Simulation summary

formula  space group  case  functional  remark  result  experiment
Ge2SeTe  P21/m  sheet, 2 layers  r²SCAN+rVV10  doubtful: the cells may differ in a second way, such as a distortion that only some of them made, so their differences needn't come from the stated change  electron effective mass 0.30 m_0  -
hcp Pd  P63/mmc  -  optB86b-vdW  -  V/N 15.0 Å^3/atom  Pd (Fm-3m): volume 14.71 Å³/atom (diffraction)
rock-salt ZrN  Fm-3m  (001) surface, 13.8 Å film  rVV10  -  calculated band gap Eg 0.00 eV  bulk ZrN (Fm-3m): band gap 0 eV (a metal, no gap)
rhombohedral ordered In1.5Ga0.5O3  R3, no. 146  Zn-for-In substitution (Zn(In)) (site 3 of 3), 1 in 12  PBEsol  -  total spin magnetic moment of the cell 0.999 μB; largest on-site spin moment 0.099 μB  -
CaFI  P63/mmc  (11-20) surface, 8.3 Å film  PBE  -  avg. NN distance rNN 2.469 Å; separation of the film's two opposite outermost atomic planes 6.178 Å; minimum interatomic distance 2.142 Å  -
monoclinic YCl3  C2/m, no. 12  -  PBE+D3(BJ)  -  mean interlayer d-spacing 5.882 Å  -
rock salt CsF  -  K-for-Cs substitution (K(Cs)), 1 in 16  PBEsol  -  substitution energy E_sub 0.07 eV  -
monoclinic Mo6C5  C2/m, no. 12  -  r²SCAN+SOC  -  electronic density of states near the Fermi level (within about 0.4 eV) 0.557 states/eV per atom  -
CdZnS2  R3m  (11-20) surface, 7.9 Å film  HSE06@PBE  -  IP 6.78 eV  -
cubic NaZnH3  Pm-3m, no. 221  Cd-for-Na substitution (Cd(Na)), 1 in 8  PBE  doubtful: it includes the strain energy of another functional's geometry  substitution energy E_sub 2.73 eV  -
monoclinic Pt3TeSSe4 (010)  Cm, no. 8  5.7 Å film  PBEsol  -  surface energy 0.95 J/m²  -
monoclinic NiCu2 (110)  C2/m, no. 12  9.9 Å film  PBE  -  electron work function 4.52 eV  -
chalcopyrite CuTlSe2 (110)  -  6.2 Å film  HSEsol  -  conduction band minimum below the vacuum level 4.68 eV  -
rhombohedral AlBAs2 (11-20)  R3m, no. 160  5.5 Å film  LAK  doubtful: it includes the strain energy of another functional's geometry  surface energy 0.72 J/m²  -
monoclinic ordered Sc0.5In0.25Al0.25N  C2/m, no. 12  -  PBE  -  ΔHf -1.08 eV/atom  -
trigonal Mg3Zn2CdS3Se3  P31m, no. 157  -  PBEsol  -  ΔHf -1.02 eV/atom  -
orthorhombic SnC  Pnnm, no. 58  -  PW91  -  calculated band gap Eg 0.00 eV  -
Fe2Co  -  film, in (010) orientation,, about 8 Å thick ({110} on the underlying cubic axes), with Cu for the outermost Fe  PBEsol  -  net magnetization 1.41 μB per atom  -
NaH2As3O9  P-1  neutral As vacancy (site 1 of 3), 30-atom cell  HSE06@PBE  -  calculated widest gap in the density of states around EF 3.010 eV; calculated E_gap (HOMO-LUMO) 3.010 eV; total spin magnetic moment of the cell 3 μB; largest on-site spin moment 0.613 μB  -
hexagonal HfZr2W3N6  P-6, no. 174  -  PET-OMat-S (machine-learned potential)  -  V/N 11.9 Å^3/atom  -
B1 LuN (001)  -  11.9 Å film  PBE  -  IP 3.31 eV  -
rhombohedral ordered AlP0.5As0.5 (11-20)  R3m, no. 160  17.9 Å film  PBE  -  surface energy 0.78 J/m²  -
LiCl  Immm  Se substituting for Cl, under +1.5% of biaxial strain in the (110) plane, 1 in 27  PBEsol  -  substitution energy E_sub 3.53 eV  -
Cd2HfZrO6  R3  neutral Cd vacancy (site 1 of 2), 30-atom cell  PBE  -  average nearest-neighbor outward relaxation at the defect site 0.183 Å; maximum change in position of a host atom 0.300 Å  -
orthorhombic ordered Hg0.5Zn0.5O (110)  Cmmm, no. 65  18.3 Å film  PBE+D4  -  conduction band minimum below the vacuum level 5.73 eV  -
rhombohedral ordered LiTa0.5Nb0.5O3  R3, no. 146  Zr-for-Ta substitution (Zr(Ta)), 1 in 4  PBEsol  doubtful  total spin magnetic moment of the cell 0.999 μB; largest on-site spin moment 0.082 μB  -
hexagonal NaPt3B  P6/mmm, no. 191  -  rev-vdW-DF2  -  electronic density of states near the Fermi level (within about 0.4 eV) 0.292 states/eV per atom  -
rhombohedral LiBiS2  R-3m, no. 166  -  optB88-vdW  -  V/N 22.0 Å^3/atom  -
monoclinic ordered In0.75Ga0.25Se  Pm, no. 6  freestanding sheet, 1 layer  HSE03  -  calculated band gap Eg 2.22 eV  -
orthorhombic W2MoSi6  C222, no. 21  -  HSE03  -  calculated band gap Eg 0.21 eV  -
HfSnTe2Se2  C2  -  r2SCAN  -  V/N 36.8 Å^3/atom  -
BaSrHf2O6  Imm2  F substituting for O (site 2 of 3), 4.17% F  r2SCAN  -  calculated widest gap in the density of states around EF 4.514 eV; calculated E_gap (HOMO-LUMO) 0.000 eV  -